| crystal | symmetry | theory | result | expt. |
|---|---|---|---|---|
| Ti-W compound Ti$_{7}$W | P-1 | DFT-r2SCAN | maximum local magnetic moment 0.78 Bohr magnetons; saturation magnetization 0.00 T; magnitude of the spin polarisation of the Fermi-level density of states 0.0 %; energy by which FM order is favored over the best competing order -8 meV per magnetic atom | - |
| FeCrO$_{2}$(OH)$_{2}$ | Fdd2 | DFT-r2SCAN | maximum local magnetic moment 3.82 Bohr magnetons; saturation magnetization 0.54 T; energy by which FM order is favored over the best competing order -139 meV per magnetic atom | - |
| MnZn2As2 | Pmm2 | r²SCAN+rVV10 | maximum local magnetic moment 4.09 Bohr magnetons; saturation magnetization 0.00 T; energy by which FM order is favored over the best competing order -214.4 meV per magnetic atom | - |
| strontium osmium oxide SrOs$_{2}$O$_{6}$ | P-31m | DFT-HSE06 | maximum local magnetic moment 1.35 Bohr magnetons; saturation magnetization 0.00 T | - |
| GdB12 | Fm-3m | DFT-PBE | maximum local magnetic moment 6.87 Bohr magnetons; saturation magnetization 0.00 T; magnitude of the spin polarisation of the Fermi-level density of states 0.0 %; energy by which FM order is favored over the best competing order -23 meV per magnetic atom | - |
| Cu2Fe(CN)4 | C2/m | DFT-r2SCAN | maximum local magnetic moment 3.39 Bohr magnetons; saturation magnetization 0.00 T; energy by which FM order is favored over the best competing order -31 meV per magnetic atom | - |
| neptunium zirconium boride NpZrB$_{4}$ | P6/mmm | DFT-r2SCAN | maximum local magnetic moment 2.77 Bohr magnetons; saturation magnetization 0.00 T; magnitude of the spin polarisation of the Fermi-level density of states 0.0 %; energy by which FM order is favored over the best competing order -10 meV per magnetic atom | - |
| Ti-Zn-Ga compound Ti$_{6}$ZnGa | Fm-3m | DFT-r2SCAN | maximum local magnetic moment 0.57 Bohr magnetons; saturation magnetization 0.00 T; magnitude of the spin polarisation of the Fermi-level density of states 0.0 %; energy by which FM order is favored over the best competing order -13 meV per magnetic atom | - |
| cerium nickel boride CeNi$_{3}$B$_{2}$ | P6/mmm | DFT-r2SCAN | maximum local magnetic moment 0.82 Bohr magnetons; saturation magnetization 0.22 T; magnitude of the spin polarisation of the Fermi-level density of states 3 % | - |
| Gd2MnC2Br | Amm2 | DFT-PBE | maximum local magnetic moment 6.84 Bohr magnetons; saturation magnetization 0.00 T; magnitude of the spin polarisation of the Fermi-level density of states 0.0 % | - |
| K3 Ni4 O8 Rb1 | #35 | DFT-r2SCAN | maximum local magnetic moment 1.71 Bohr magnetons; saturation magnetization 0.00 T | - |
| chromium tungsten chloride CrWCl$_{6}$ | P-62m | r²SCAN+U+rVV10 | maximum local magnetic moment 2.68 Bohr magnetons; saturation magnetization 0.00 T; energy by which FM order is favored over the best competing order -176 meV per magnetic atom | - |
| GaTcI4Cl3 | P21/m | r²SCAN+rVV10 | maximum local magnetic moment 1.95 Bohr magnetons; saturation magnetization 0.00 T; energy by which FM order is favored over the best competing order -98 meV per magnetic atom | - |
| lithium chromium fluoride LiCr$_{2}$F$_{6}$ | P4$_{2}$nm | r²SCAN+U | maximum local magnetic moment 3.10 Bohr magnetons; saturation magnetization 0.00 T; energy by which FM order is favored over the best competing order -1 meV per magnetic atom | - |
| scandium chromium carbide ScCrC$_{2}$ | Pmmn | DFT-r2SCAN | maximum local magnetic moment 1.20 Bohr magnetons; saturation magnetization 0.31 T; magnitude of the spin polarisation of the Fermi-level density of states 3 %; energy by which FM order is favored over the best competing order 4 meV per magnetic atom | - |
| NiBaO₂ | I-42d | r²SCAN+U | maximum local magnetic moment 1.62 Bohr magnetons; saturation magnetization 0.00 T; energy by which FM order is favored over the best competing order -12 meV per magnetic atom | - |
| Hf-Mn compound HfMn | Pm-3m | DFT-PBE | maximum local magnetic moment 0.99 Bohr magnetons; saturation magnetization 0.28 T; magnitude of the spin polarisation of the Fermi-level density of states 78 %; energy by which FM order is favored over the best competing order 24 meV per magnetic atom | - |
| chromium fluoride CrF$_{2}$ | Pbca | r²SCAN+U+rVV10 | maximum local magnetic moment 3.12 Bohr magnetons; saturation magnetization 1.29 T; energy by which FM order is favored over the best competing order 6 meV per magnetic atom | CrF2 (P21/c): ordered moment 3.6 μB (for Cr, give or take 0.2, at 1.9 K, by neutron diffraction, on a powder) |
| nickel iron selenide Ni$_{2}$FeSe$_{4}$ | C2/m | DFT-r2SCAN | maximum local magnetic moment 3.31 Bohr magnetons; saturation magnetization 0.16 T; magnitude of the spin polarisation of the Fermi-level density of states 62 % | - |
| thallium manganese chloride Tl$_{4}$Mn$_{3}$Cl$_{12}$ | I4/mmm | DFT-r2SCAN | maximum local magnetic moment 4.03 Bohr magnetons; saturation magnetization 0.00 T; energy by which FM order is favored over the best competing order -1 meV per magnetic atom | - |
| nickel iron niobium oxide NiFe$_{2}$NbO$_{6}$ | R3 | DFT-r2SCAN | maximum local magnetic moment 3.69 Bohr magnetons; saturation magnetization 0.78 T; energy by which FM order is favored over the best competing order -69 meV per magnetic atom | - |
| cobalt chromium iodide CoCrI$_{4}$ | P2$_{1}$2$_{1}$2 | r²SCAN+U+rVV10 | maximum local magnetic moment 3.72 Bohr magnetons; saturation magnetization 0.00 T; energy by which FM order is favored over the best competing order -31 meV per magnetic atom | - |
| sodium nickel ruthenium oxide Na$_{2}$Ni$_{3}$RuO$_{8}$ | P-1 | r²SCAN+U | maximum local magnetic moment 1.47 Bohr magnetons; saturation magnetization 0.00 T; energy by which FM order is favored over the best competing order -7 meV per magnetic atom | - |
| NiFeOF$_{3}$ | C2/m | DFT-r2SCAN | maximum local magnetic moment 3.81 Bohr magnetons; saturation magnetization 0.53 T; energy by which FM order is favored over the best competing order -102 meV per magnetic atom | - |